First-principles data

Q: What does optPBE-vdW give for Ca2Li5Al2 (space group P4/mmm) (remark: doubtful)?
A: The electronic DOS in a window of about ±0.2 eV centered on the Fermi energy is 0.514 states/eV per atom.

In experiments on TaPd3 (I4/mmm), the volume is 15.01 Å³/atom (diffraction).
Task: estimate the r²SCAN result for TaPd3 (space group Pmmn).
Answer: atomic volume 15.2 Å³/atom